DFT results

At the r2SCAN level, Nd₅CoTe₂ (I4/mcm) shows a cell volume per atom of 29.5 Å^3/atom.
According to r²SCAN+rVV10, SrSc₂Te₄ (Pnma) has a cell volume per atom of 30.8 Å^3/atom.
At the HSE06 level, chalcopyrite magnesium silicon arsenide shows a cell volume per atom of 23.4 Å^3/atom.
According to r2SCAN, Ti₂MoIr (Fm3̄m) has a cell volume per atom of 15.0 Å^3/atom.
At the B3LYP level, tetragonal barium tungstate shows a cell volume per atom of 17.5 Å^3/atom.
At the r2SCAN level, Nb₂O₂(S₂O₅)(SO₃)₂ (Pc) shows a cell volume per atom of 14.2 Å^3/atom.
According to HSE06, MgAl₂GeN₄ (I4̄2m) has a cell volume per atom of 11.0 Å^3/atom.
According to r²SCAN+rVV10, SbTeSe₃ (P2₁/m) has a cell volume per atom of 28.1 Å^3/atom.
At the r²SCAN+U level, LaFe3(BO3)4 (R32) shows a cell volume per atom of 10.3 Å^3/atom. In the lab, it shows a volume of 10.09 Å³/atom (diffraction).
According to r2SCAN, RbMn₂Te₄ (P2/m) has a cell volume per atom of 34.9 Å^3/atom.
At the r2SCAN level, ScAlN₂ (Pmc2₁) shows a cell volume per atom of 12.1 Å^3/atom.
According to r2SCAN, Y₄TiN₄ (I4/m) has a cell volume per atom of 15.2 Å^3/atom.
According to PBE0, Sr₄CaO₅ (I4/m) has a cell volume per atom of 16.5 Å^3/atom.
At the r2SCAN level, Ca3Cu4Zn4 (I-43m) shows a cell volume per atom of 18.9 Å^3/atom.
At the r2SCAN level, Zr₂ZnAs (P4/nmm) shows a cell volume per atom of 21.7 Å^3/atom.
At the r2SCAN level, Ta₂MnAl₃ (R3̄m) shows a cell volume per atom of 15.2 Å^3/atom.
According to r²SCAN+rVV10, K₂SnTe₂ (Cmc2₁) has a cell volume per atom of 38.0 Å^3/atom.
At the r2SCAN level, Lu2Ru (I4/mcm) shows a cell volume per atom of 22.4 Å^3/atom.
According to HSE06, AgIn2AsTe2 (I-4m2) has a cell volume per atom of 32.1 Å^3/atom.
At the r²SCAN+rVV10 level, SrSn₃Te₄ (R3̄m) shows a cell volume per atom of 33.2 Å^3/atom.
At the r2SCAN level, NiZnGa (P4₂/mmc) shows a cell volume per atom of 14.7 Å^3/atom.
At the r2SCAN level, Y₅Zr₃N₈ (R3̄m) shows a cell volume per atom of 13.5 Å^3/atom.
According to r2SCAN, ZrTaOs (P4/nmm) has a cell volume per atom of 17.9 Å^3/atom.
At the r2SCAN level, Na2Sr6Ir (Fm-3m) shows a cell volume per atom of 47.3 Å^3/atom.